Calculated properties

SnO2 (tin(IV) oxide) in Pbca (biaxially strained by +0.5% in the (001) plane) was studied in r2SCAN, where its mean atomic volume equals 11.0 Å^3/atom. Experiment gives unstrained SnO2 (P42/mnm) a volume of 11.91 Å³/atom (diffraction).